I6MgYb2 (P-31m, #162); HSE06; calculated bandgap 2.9 eV
GeMnO4 (Cmmm, #65); r2SCAN+U; calculated bandgap 1.0 eV
strontium nitride bromide (Sr2NBr) (R-3m, #166); HSE06; calculated bandgap 2.9 eV
manganese disulfide (MnS2) (P-3m1, #164); HSE06; calculated bandgap 0.2 eV; vs lab value: MnS2 (Pa-3): band gap 2.0 eV (approximate value quoted from Zhou et al.)
F5Pb2Tl (Cmcm, #63); r2SCAN; calculated bandgap 4.0 eV
lithium scandium bromide (Li3ScBr6) (C2/m, #12); HSE06; calculated bandgap 4.4 eV
potassium iodate (KIO3) (R3, #146); DD-r2SCANH with spin-orbit coupling; calculated bandgap 5.3 eV; vs lab value: KIO3 (P1): optical gap 4.02 eV (single crystal, 298 K, optical absorption edge)
Ra2MgTeO6 (R-3m); HSE06; calculated bandgap 4.5 eV
calcium silicon nitride (CaSiN2) (P3_121, #152); an optimally tuned hybrid; calculated bandgap 5.4 eV; vs lab value: CaSiN2 (orthorhombic, Pbca): optical gap 4.16 eV (powder, diffuse reflection spectrum)
CNb2Rh (P6_3/mmc, #194); r2SCAN; calculated bandgap 0.0 eV
PdRb2S6 (C2/m, #12); r2SCAN+rVV10; calculated bandgap 1.2 eV
RhOF (Pmn21); r2SCAN; calculated bandgap 0.7 eV
NiSiTa4 (P4/mcc, #124); r2SCAN+rVV10; calculated bandgap 0.0 eV
NaMoS2 (P-1); HSE06; calculated bandgap 1.5 eV
beryllium aluminate (BeAl2O4) (R-3m, #166); HSE06; calculated bandgap 8.6 eV; vs lab value: BeAl2O4 (Pnma): band gap 9.0 eV (single crystal, 300 K, estimate from VUV reflection and luminescence excitation spectra)
Eu2MgF6 (I4/mmm); r2SCAN; calculated bandgap 1.1 eV